ZrNiCuSi2 [I-4m2] by HISS => average volume per atom 13.7 Å³/atom
HfZrSnSe5Te [Cm] by r2SCAN+rVV10+SOC => average volume per atom 27.3 Å³/atom
ordered Cd0.5Hg0.5S [C2] by PET-MAD-S 1.6 (machine-learned potential) => average volume per atom 22.8 Å³/atom
YAsTe [P4/nmm], at 3 GPa by rev-vdW-DF2 => average volume per atom 23.9 Å³/atom
Y2AsTe [R-3m] by PET-MAD-S 1.6 (machine-learned potential) => average volume per atom 27.1 Å³/atom
V2Ni2PtPd [Pmm2] by AM05 => average volume per atom 12.5 Å³/atom
Mg2MnRuAl2 [Cmmm] by r2SCAN meta-GGA => average volume per atom 18.9 Å³/atom
VPd2Zn [Cmmm] by GGA-PBEsol => average volume per atom 13.7 Å³/atom
Fr2NaBiH2F4 [I4/mmm] by PET-MAD-S 1.6 (machine-learned potential) => average volume per atom 20.2 Å³/atom
Pb2SnSTe2 [Imm2] by r2SCAN meta-GGA => average volume per atom 31.5 Å³/atom
MgB2GeN4 [I-42m], at 4 GPa by CHGNet 0.3.0 (machine-learned potential) => average volume per atom 8.4 Å³/atom
SrB2PtO6 [R-3], +1% biaxial strain in the (11-20) plane by PET-MAD-S 1.6 (machine-learned potential) => average volume per atom 11.7 Å³/atom
PbO2 [C2/m] by GGA-PBEsol => average volume per atom 14.8 Å³/atom [experiment: PbO2 (P42/mnm): volume = 13.88 Å³/atom (diffraction)]
Sc3SiO [Pm-3m] by HSE06 hybrid DFT => average volume per atom 15.8 Å³/atom
ordered Ga0.25Al0.75N [P-43m], at 10 GPa by PET-OMat-S (machine-learned potential) => average volume per atom 10.4 Å³/atom
Cs3Ag2Br [P4/mmm] by GGA-PBEsol => average volume per atom 39.7 Å³/atom
ZnSbS [Pmn21] by r2SCAN meta-GGA => average volume per atom 24.6 Å³/atom
TaTi2Al4 [I4/mmm] by GGA-PBEsol => average volume per atom 16.0 Å³/atom
Hg4ZnSe2Te3 [R3m], -2% biaxial strain in the (11-20) plane by GGA-PBEsol => average volume per atom 30.3 Å³/atom
Y3Pd2Cu [P4/mmm] by GGA-PBEsol => average volume per atom 20.6 Å³/atom
InAl2P3 [P3m1], at 1 GPa by PET-OMAD-S (machine-learned potential) => average volume per atom 21.7 Å³/atom
CaScCu2Pb2 [P-3m1], +0.5% biaxial strain in the (0001) plane by r2SCAN+SOC => average volume per atom 22.0 Å³/atom
B8 BaO by PET-OMAD-S (machine-learned potential) => average volume per atom 20.1 Å³/atom
HfSiSe4 [I41/amd] by MACE-MPA-0 (machine-learned potential) => average volume per atom 25.8 Å³/atom